Calculated properties

r2SCAN+SOC predicts that Nb2 Ta1 (space group C2/m) has a ΔE_f of 0.00 eV atom⁻¹.
HISS gives Mo4 Nb1 Ti1 (space group P-3m1) a calculated band-gap energy of 0.00 eV.
MACE-MPA-0 (machine-learned potential) predicts that Co4HfZrSi4 (space group Cmmm) (remark: without LO-TO splitting) has a highest Γ-point phonon frequency of 475 cm⁻¹.
HSE06 gives InGa3P2As2 (space group R3m) (+1.12% shear strain between [0001] and [1-100]) a calculated band-gap energy of 1.00 eV.
PBEsol gives Na2Mg2AsSb (space group P4mm) a C13 of 17.55 GPa, a C33 of 58.99 GPa, a C44 of 14.63 GPa, a Poisson's ratio (Voigt–Reuss–Hill average) of 0.255, a longitudinal sound speed in the polycrystalline material of 4.169 km/s and a transverse acoustic velocity v_T in polycrystalline form of 2.391 km/s.
PBEsol predicts that Hf1 Mg2 O6 Ti1 (space group R3) has a volume per atom of 10.7 Å^3/atom.
GFN1-xTB (tight binding) gives GaAlP2 (space group P3m1) (+2.4% shear strain between [1-100] and [0001]) a strain energy per atom of 1.215 meV atom⁻¹ and a stress in shear of 0.753 GPa.
LDA gives Hf3TiZn4 (space group Im-3m) (remark: doubtful: it includes the strain energy of another functional's geometry) a mixing enthalpy with respect to P4/mmm TiZn and P4/mmm HfZn of 13.98 meV atom⁻¹.
HSE03+SOC predicts that B1 Ru3 Ta1 (space group Pm-3m) has an electronic DOS in a window of about ±0.2 eV centered on the Fermi energy of 0.207 states/eV per atom.
PBEsol predicts that V1 W3 (space group Fm-3m) has a λ_ep of 0.185 and a mean free path l_e of conduction electrons at 300 K of 23.15 nm.
MACE-MPA-0+D3(BJ) (machine-learned potential) predicts that C2 Ca1 N2 S2 (space group C2/c) has a ΔE_f of -0.56 eV atom⁻¹.
BEEF-vdW gives Pt1 S1 Se3 Ti1 (space group Pm) (-0.75% biaxial strain in the (100) plane) a strain energy per atom of 1.098 meV atom⁻¹ and an average of the two in-plane principal stresses (tension taken as positive) of -0.960 GPa.
r2SCAN+D4 predicts that Ba1 Zn1 (space group Pm-3m) has a volume per atom of 33.4 Å^3/atom.
r2SCAN gives Rb1 Sc1 Se2 (space group R-3m) a directional harmonic mean hole mass ⟨1/m_h*⟩⁻¹ of 0.420 m0.
HSE06 predicts that LuAgSeTe (space group R-3m) has a ΔE_f of -1.17 eV atom⁻¹.
MACE-MPA-0 (machine-learned potential) gives TiCu2Al2 (space group I4/mmm) (remark: without LO-TO splitting) a highest Γ-point phonon frequency of 302 cm⁻¹.
SCAN+rVV10 gives hcp elemental magnesium (space group P6_3/mmc) a calculated band-gap energy of 0.00 eV. Experiment gives it a band gap of 0 eV (a metal, no gap).
PBEsol predicts that Be2 Mg1 S4 Zn1 (space group P-42m) (+2% biaxial strain in the (001) plane, other dimensions held) has a strain energy per atom of 7.124 meV atom⁻¹ and an average of the two in-plane principal stresses (tension taken as positive) of 3.170 GPa.
LDA gives Al3 As2 In1 Sb2 (space group Pm) an effective mass of electrons of 0.13 m0.
PBEsol gives C2 Cr4 Ge1 La2 Si3 (space group I4mm) a ΔE_f of -0.48 eV atom⁻¹.
PET-OMat-S (machine-learned potential) predicts that As2 B5 In1 P4 (space group P3m1) (remark: without LO-TO splitting) has a highest Γ-point phonon frequency of 773 cm⁻¹.
DD-r2SCANH+SOC predicts that BaS2O6 (space group R3) has a calculated lowest direct band-gap energy E_dir of 9.878 eV.
HSE06 gives CdZn3Si2O8 (space group R-3m) a calculated lowest direct band-gap energy E_dir of 3.917 eV.
r2SCAN gives Co1 Ir1 Si2 Y1 (space group I-4m2) (on the lattice of CaIrCoSi2) a ρλ along the c-axis of 12.05 10⁻¹⁶ Ω m².